r2SCAN gives ScAlCO in P63mc (-1.6% uniaxial strain along [1-100]) a calculated direct band gap of 2.624 eV.
DD-r2SCANH gives Be3 Cd1 S2 Se2 in No. 160 a calculated direct band gap of 2.707 eV.
HSE06 gives tetragonal perovskite potassium niobate a calculated direct band gap of 3.912 eV.
HSE06 gives Al1 Au1 S2 in No. 15 (ε_biax = -0.75% in the (001) plane) a calculated direct band gap of 2.063 eV.
LAK gives Ag2 Se3 Si1 in No. 14 (uniaxially strained by -3.6% along [010]) a calculated direct band gap of 1.685 eV.
HSE06 gives Zn2STe in R3m a calculated direct band gap of 1.276 eV.
HSEsol gives Al2 Ga1 P3 in No. 156 a calculated direct band gap of 2.945 eV.
evGW0@r2SCAN predicts that Be1 Ca1 Ge1 in No. 216 has a calculated direct band gap of 2.150 eV.
B3LYP gives Ge3 Se1 Te2 in No. 15 a calculated direct band gap of 0.889 eV.
DD-r2SCANH predicts that C4 Si3 Ti1 in No. 115 (at a pressure of 4 GPa) has a calculated direct band gap of 2.225 eV.
vdW-DF3-opt2 predicts that Cl1 Cs4 I4 Tl1 in No. 79 (+1.6% [100] uniaxial strain, lateral dimensions fixed) has a calculated direct band gap of 3.651 eV.
MGGAC gives ZnHgTe2 in P3m1 (+1.5% biaxial strain in the (11-20) plane) a calculated direct band gap of 1.031 eV.
PBEsol+U+SOC gives Hg1 Mg2 Te4 Zn1 in No. 25 a calculated direct band gap of 0.738 eV.
HSE06 predicts that Ag1 F6 Ga1 Sn1 in No. 143 (ε_biax = -3% in the (0001) plane) has a calculated direct band gap of 5.260 eV.
PBEsol predicts that As1 Co2 Sb1 Se2 in No. 4 has a calculated direct band gap of 0.487 eV.
HSE06 predicts that Mg1 O3 Sb1 in No. 148 has a calculated direct band gap of 3.293 eV.
rVV10 predicts that S1 Se3 Sn1 Zr1 in No. 156 (at a pressure of 1 GPa) has a calculated direct band gap of 0.827 eV.
PBEsol gives lithium hexafluorobismuthate in No. 149 a calculated direct band gap of 2.951 eV.
PBEsol gives Cl3 H1 Rb4 in No. 65 (at a pressure of 2 GPa) a calculated direct band gap of 4.072 eV.
When unstrained HfO2 (monoclinic, P21/c) is measured, the smallest direct gap is 5.61 eV (powder, 300 K, diffuse reflectance). DD-PBE0 predicts that monoclinic HfO2 in P21/c (-2% biaxial strain in the (010) plane) has a calculated direct band gap of 6.193 eV.
HSE06 predicts that Na6In2As3P in Cm has a calculated direct band gap of 1.143 eV.
evGW@r2SCAN gives La2OSeF2 in R-3m a calculated direct band gap of 6.440 eV.
Experimentally, MoO3 (orthorhombic alpha-MoO3, Pnma) has a smallest direct gap of 3.2 eV (nanostructure, diffuse reflectance spectroscopy). HSE06 gives epsilon-molybdenum trioxide ((001) biaxial strain, ε∥ = +4.5%, ε⊥ = 0) a calculated direct band gap of 4.549 eV.
HSE06+D3(BJ) gives Br1 I1 La2 O2 in No. 99 a calculated direct band gap of 4.754 eV.